First-principles data

With DFT-r2SCAN, we obtain for PbZnAg<sub>2</sub>Te<sub>4</sub> (No. 121) (pressurized to 3 GPa) a unit-cell parameter a of 6.244 Å, a cell length c of 12.74 Å, a theoretical density of 6.680 g/cc and an average nearest-neighbor distance ⟨d<sub>NN</sub>⟩ of 2.665 Å.

Calculations on HgCd<sub>2</sub>Se<sub>3</sub> (No. 9) (-0.75% isotropic strain within the (001) plane) with DFT-PBEsol yield an average volume per atom of 28.1 Å^3/atom.

Calculations on Al<sub>3</sub>Zr<sub>6</sub>CN<sub>2</sub> (No. 12) with AM05 yield a formation energy of -1.06 eV atom⁻¹.

With r2SCAN+rVV10, we obtain for MoHfZr (No. 156) (remark: doubtful) a ⟨v<sub>F</sub>⟩ of 3.402 10⁵ m/s.

Calculations on ZnSn<sub>2</sub>MgSe<sub>4</sub> (No. 111) with DFT-HSE06 yield a calculated minimum vertical band gap of 1.216 eV and a m<sub>h</sub>* (harmonic average over directions) of 0.435 m_0.

Calculations on ZnAl3 (Cmmm) with DFT-r2SCAN yield an average volume per atom of 15.6 Å^3/atom.

Calculations on InRu<sub>2</sub>Ta (No. 123) with DFT-HSE06 yield an average volume per atom of 16.0 Å^3/atom.

Calculations on TlRbO<sub>2</sub> (No. 160) with PET-OMAD-S (machine-learned potential) yield a VRH shear modulus G of 25.59 GPa, a Young's modulus (Voigt–Reuss–Hill average) of 69.00 GPa, an elastic constant C<sub>11</sub> of 124.4 GPa, an elastic constant C<sub>12</sub> of 68.67 GPa, an elastic constant C<sub>13</sub> of 36.56 GPa and an elastic constant C<sub>33</sub> of 149.4 GPa.

Calculations on Sn<sub>2</sub>Cd<sub>2</sub>P<sub>3</sub>Sb (No. 5) with DFT-PBEsol yield a formation energy of -0.05 eV atom⁻¹.

With DFT-r2SCAN, we obtain for BaAuInGe2 (I-4m2) (on the lattice of BaAuAgGe2) a ρ<sub>0λ</sub> along c of 32.45 10⁻¹⁶ Ω m².

Calculations on KBiSTe (R3m) with DFT (LDA) (remark: doubtful) yield a m<sub>h</sub>* (harmonic average over directions) of 0.333 m_0.

Calculations on Cu<sub>2</sub>Te<sub>2</sub>Se (No. 166) with DFT-r2SCAN yield a Debye temperature from elastic wave velocities of 162.3 K.

With HSEsol+SOC, we obtain for PdAg (No. 156) a D(E) averaged from about 0.2 eV below to about 0.2 eV above E<sub>F</sub> of 0.458 states/eV per atom and a ⟨v<sub>F</sub>⟩ of 6.265 10⁵ m/s.

Calculations on In<sub>4</sub>CsCl<sub>5</sub> (No. 87) with DFT-HSE06 yield a calculated electronic band gap of 2.89 eV.

With DFT-PBEsol, we obtain for LaO<sub>2</sub> (No. 2) a min. optical phonon freq. at Γ (imag. as negative) of 55.73 cm-1.

Calculations on CuRhAg<sub>2</sub> (No. 99) with PET-OMat-S (machine-learned potential) yield a VRH shear modulus G of 40.93 GPa, a Young's modulus (Voigt–Reuss–Hill average) of 110.8 GPa, an elastic constant C<sub>11</sub> of 181.0 GPa, an elastic constant C<sub>12</sub> of 90.12 GPa, an elastic constant C<sub>13</sub> of 111.5 GPa and an elastic constant C<sub>33</sub> of 146.0 GPa.

Calculations on hexagonal-diamond Ge (No. 194) (under uniaxial strain of +1% in the [1-100] direction) with optB88-vdW (remark: without LO-TO splitting) yield a highest Γ-point phonon frequency of 271 cm-1. In the lab, unstrained Ge (4-layer polytype, P63/mmc) shows a highest zone-centre phonon of 299 cm⁻¹ (powder, Raman).

Calculations on SnZnSe (No. 156) (lattice fixed to that of HgSnSe) with DFT (LDA) (remark: without LO-TO splitting) yield a highest Γ-point phonon frequency of 121 cm-1.

Calculations on Al4PAsSb2 (Pmm2) with MS1 yield a formation energy of -0.41 eV atom⁻¹.

With r2SCAN+D3(BJ), we obtain for Ba2LiCu (P4/mmm) an average volume per atom of 35.3 Å^3/atom.

Calculations on AlRh (No. 131) with DFT-HSE06 yield a D(E) averaged from about 0.2 eV below to about 0.2 eV above E<sub>F</sub> of 0.349 states/eV per atom.

Calculations on SnCoCa (No. 129) with SevenNet-l3i5 (machine-learned potential) yield a bulk elastic modulus of 48 GPa.

With PET-OMat-S (machine-learned potential), we obtain for ordered Sn<sub>0.1</sub>Si<sub>0.3</sub>Ge<sub>0.6</sub> (No. 8) (pressurized to 8 GPa) an average volume per atom of 21.5 Å^3/atom.

Calculations on Cd<sub>2</sub>SiS<sub>4</sub> (No. 121) (under uniaxial strain of +1% in the [100] direction) with r2SCAN+D4 yield a mean clamped-ion dielectric constant of 4.849 and a n<sub>avg</sub> (long-wavelength limit, mean over directions) of 2.202.

With HSE06+D3(BJ), we obtain for AlSe (R3m) a calculated minimum vertical band gap of 2.977 eV.

With DFT-PBEsol, we obtain for Ca<sub>2</sub>OTe (No. 129) a formation energy of -2.34 eV atom⁻¹.

With optPBE-vdW, we obtain for ZnPd<sub>2</sub>Ca<sub>2</sub> (No. 12) a D(E) averaged from about 0.4 eV below to about 0.4 eV above E<sub>F</sub> of 0.412 states/eV per atom.

Calculations on SnCeMg (No. 139) (+2% isotropic strain within the (100) plane) with DFT-PBEsol yield a D(E) averaged from about 0.2 eV below to about 0.2 eV above E<sub>F</sub> of 2.920 states/eV per atom, a degree of spin polarisation around E<sub>F</sub> of 77.62 %, a largest atomic spin magnetic moment of 0.794 Bohr magnetons, an energy difference ΔE with respect to the unstrained lattice of 6.447 meV per atom and an average in-plane stress (σ<sub>xx</sub> + σ<sub>yy</sub>)/2 (tensile > 0) of 1.879 GPa. When unstrained SnCeMg (Pnma) is measured, the ordered moment is 1.45 μB (for Ce, 2 K, neutron powder diffraction).

Calculations on ScHfTi2P2 (I4mm) with DFT (LDA) yield a calculated electronic band gap of 0.00 eV.

With DFT-PBEsol, we obtain for Ga2AlP2As (P3m1) a calculated electronic band gap of 1.38 eV.

Calculations on InBiSe<sub>3</sub> (No. 11) with DFT-PBEsol (remark: doubtful) yield a mean clamped-ion dielectric constant of 13.82 and a n<sub>avg</sub> (long-wavelength limit, mean over directions) of 3.718.

Calculations on HfZr2TiN4 (Pmmm) with AM05 yield a D(E) averaged from about 0.2 eV below to about 0.2 eV above E<sub>F</sub> of 0.344 states/eV per atom.